[rVV10] Mg₂BrI₃ (Pm, no. 6), uniaxial [010] strain of -1.5%: volume = 33 Å³/atom
[AM05] Li₂GeSe₂Te (Imm2, no. 44): volume = 26 Å³/atom
[DFT-PBEsol] Ga₃B₂Sb₅ (R3m, no. 160): volume = 24 Å³/atom
[DFT-PBEsol] PbHg₄Se₅ (Imm2, no. 44): volume = 31 Å³/atom
[DFT-PBEsol] CsNa₂As (R3̄m, no. 166): volume = 33 Å³/atom
[optB88-vdW] LiCd₂InTe₄ (I4̄2m, no. 121): volume = 35 Å³/atom
[DFT (LDA)] Nb₂AuC (P6₃/mmc, no. 194): volume = 14 Å³/atom
[MACE-MPA-0 (machine-learned potential)] η-AuSn₄ (Ccce, no. 68), uniaxial [001] strain of -0.8%: volume = 26 Å³/atom [measured: unstrained AuSn4 (Aea2): volume 24.84 Å³/atom (diffraction)]
[PET-OMAD-S (machine-learned potential)] HgBiP (P3m1): volume = 25 Å³/atom
[r²SCAN+rVV10+SOC] In₄PAsSb₂ (R3m, no. 160): volume = 31 Å³/atom
[HSE03] Nb₂W₂CN₃ (Pmm2, no. 25): volume = 10 Å³/atom
[PET-OMAD-S (machine-learned potential)] InAu₂Bi (P1, no. 1): volume = 22 Å³/atom
[hybrid DFT (HSE06)] Sn₃PbSi₂ (Imm2, no. 44), ε_biax = +3.6% in the (100) plane: volume = 32 Å³/atom
[Stillinger-Weber (force field)] Cd5S4Se (R3m), at 8 GPa: volume = 23 Å³/atom
[HISS] lithium hexafluorobismuthate (P312, no. 149): volume = 13 Å³/atom [measured: LiBiF6 (R-3): volume 13.55 Å³/atom (diffraction)]
[DFT (r2SCAN)] AlTi (Cmme, no. 67): volume = 16 Å³/atom
[MACE-MPA-0 (machine-learned potential)] L12 Pd₃Au: volume = 16 Å³/atom
[PET-OMat-S (machine-learned potential)] MgZnSe₂ (R3m, no. 160), ε_biax = -3% in the (0001) plane: volume = 24 Å³/atom
[r²SCAN+SOC] ZrNbGe₂O₈ (Immm, no. 71), at 5 GPa: volume = 11 Å³/atom
[PET-OMat-S (machine-learned potential)] TiCrRu₄Ir₂ (Cmmm, no. 65): volume = 14 Å³/atom
[PBEsol+D3(BJ)] lithium peroxide (P4₂/mnm, no. 136) (remark: doubtful: it relaxed to a cell whose proportions differ from the given one's by over 8%): volume = 9 Å³/atom [measured: LiO (P63/mmc): volume 8.37 Å³/atom (diffraction)]
[HSE06+D3] SrCaI₄ (P2/m, no. 10), ε_biax = +2% in the (100) plane: volume = 46 Å³/atom
[PET-OMat-S (machine-learned potential)] ZnCd3Te4 (Amm2): volume = 35 Å³/atom
[DFT-PBEsol] LaMnFeSn₂ (I4̄m2, no. 119) (remark: not the ground state): volume = 21 Å³/atom
[DFT (r2SCAN)] CsNaH₂I₄ (I422, no. 97): volume = 38 Å³/atom
[HSE12] SrS2 (I4/mcm), at 4.5 GPa: volume = 22 Å³/atom
[DFT-PBEsol] YBiV2O8 (I-4m2): volume = 14 Å³/atom
[hybrid DFT (HSE06)] Al₃PAsSb (Cm, no. 8), at 1 GPa: volume = 24 Å³/atom
[hybrid DFT (HSE06)] Mg₂ScSn (P4/mmm, no. 123), ε_biax = +2.4% in the (001) plane: volume = 22 Å³/atom
[DFT (r2SCAN)] thallium hexafluoroarsenate (R3̄, no. 148), ε_biax = -3% in the (112̄0) plane: volume = 15 Å³/atom
[hybrid DFT (HSE06)] Zn₃PtSn₈ (Pm3̄m, no. 221): volume = 25 Å³/atom
[Stillinger-Weber (force field)] zincblende cadmium sulfide, uniaxial [111] strain of +1.6%: volume = 25 Å³/atom [measured: unstrained CdS (F-43m): volume 24.81 Å³/atom (diffraction)]